Computed values

Compound	Space group	Case	Method	Remark	Result	experiment
Sc3AlN2(10-10) surface	P6_3/mmc	-	DFT (r2SCAN)	-	adsorption energy of whole H2 in r2SCAN -0.10 eV	-
MgTi2N3	Pnma	-	DFT (r2SCAN)	-	volume 10 Å³ per atom	-
strontium bismuth titanate (SrBi4Ti4O15)	Cmc2_1	-	DFT (r2SCAN)	-	net magnetic moment 0.0 μB per atom	-
Cu2Al2TeS3	C2	-	DFT (r2SCAN)	-	volume 20 Å³ per atom	-
SbAs3Se6	P-1	-	r2SCAN+rVV10	-	density 5.06 g/cm³; energy above competing phases 11 meV/atom; cohesive energy 2.98 eV/atom	-
Lu2RuSn2	Pbam	-	DFT (r2SCAN)	-	formation energy -0.6 eV per atom	-
D023 Pd3In(001) surface	-	-	DFT (r2SCAN)	-	surface energy 1.6 J/m²	-
orthorhombic platinum silicide(101) surface	Pnma	-	DFT (r2SCAN)	-	work function 5.0 eV	PtSi (Pnma): work function = 4.97 eV
ZrNb2C3	Immm	-	DFT-PBEsol	-	formation energy -0.7 eV per atom	-
Zr5Sb3O	P6_3/mcm	-	DFT (r2SCAN)	-	bulk modulus 132 GPa	-
LiLa8Hf15Ir16	P-4m2	-	DFT-PBEsol	-	density 13.13 g/cm³; energy above competing phases 28 meV/atom; states at Fermi level 0.84 per eV per atom	-
SrIF	P4/nmm	-	hybrid DFT (HSE06)	-	computed band gap 5.5 eV	-
vanadium(III) oxide (V2O3)	C2/c	(011) facet	r2SCAN+U	-	adsorption energy of H2O on a metal or metalloid ion -1.20 eV; adsorption energy of CO on a metal or metalloid ion -0.92 eV; adsorption energy of CO on a metal or metalloid ion less that of H2O 0.28 eV	-
MgBeSn2As4	I-4	substitutional Sc impurity at the Sn site (Sc_Sn)	a hydrogen-like model (on r2SCAN+rVV10's band mass)	a hydrogen-like estimate	defect's acceptor level, above the valence-band top 0.04 eV; defect's deepest level, from the nearer band edge 0.04 eV	-
Al2CTe	I-42d	-	DFT (r2SCAN)	-	density 4.31 g/cm³; energy above competing phases 103 meV/atom; cohesive energy 4.53 eV/atom	-
Cd2Sn2SbAs3	C2	start: HSE06	GW (G0W0 from HSE06)	-	computed band gap 0.2 eV	-
N2S3O2	C2/c	-	hybrid DFT (HSE06)	-	computed band gap 2.1 eV	-
Sb2POF13	P2_1/c	-	DD-r2SCANH with spin-orbit coupling	-	computed band gap 11.2 eV	-
Ag7PbCr8Hf8S32	Fmm2	-	DFT (r2SCAN)	the magnetic order is undecided	net magnetic moment 0.4 μB per atom	-
Zr4RuPd	P4/mmm	-	DFT (r2SCAN)	-	net magnetic moment 0.0 μB per atom	-
Zr3GaO(010) surface	Cmcm	slab: large	RPBE	-	adsorption energy of H by RPBE -0.95 eV	-
FeZn7	Fm-3m	-	DFT (r2SCAN)	-	net magnetic moment 0.3 μB per atom	-
orthorhombic strontium stannate(010) surface	Pnma	-	band alignment in G0W0 (on r2SCAN's bands)	from the mean of two faces 1.8 eV apart; about 1.9 eV more on a face of like energy	ionisation energy by G0W0 6.69 eV; electron affinity by G0W0 at the most stable face 2.49 eV	SrSnO3 (Pnma): ionisation energy = 7.923 eV (film, 11 nm, in situ UPS)
Ba3Ru2IrO9	R-3m	-	DFT (r2SCAN)	-	net magnetic moment 0.0 μB per atom	-